- tetragonal potassium tetrabromoplatinate(II) [P4/mmm]: r2SCAN electronic permittivity by r2SCAN 3.03
- orthorhombic CaLu2O4 [Pnma]: r2SCAN electronic permittivity by r2SCAN 4.00
- LuOCl [R-3m]: r2SCAN electronic permittivity by r2SCAN 3.47
- orthorhombic BH5Mg [Pbcm]: r2SCAN electronic permittivity by r2SCAN 2.24
- trigonal LaLiS2 [P3m1]: r2SCAN electronic permittivity by r2SCAN 4.63
- trigonal tellurium dioxide [P3121]: r2SCAN electronic permittivity by r2SCAN 4.59 [lab value: TeO2 (alpha, tetragonal paratellurite, P41212): electronic permittivity 5.38 (single crystal, along c, 300 K, FT-IR reflectance)]
- trigonal CoLuO6Te [P312]: r2SCAN electronic permittivity by r2SCAN 4.58
- KPbF3 [R3c]: r2SCAN electronic permittivity by r2SCAN 2.52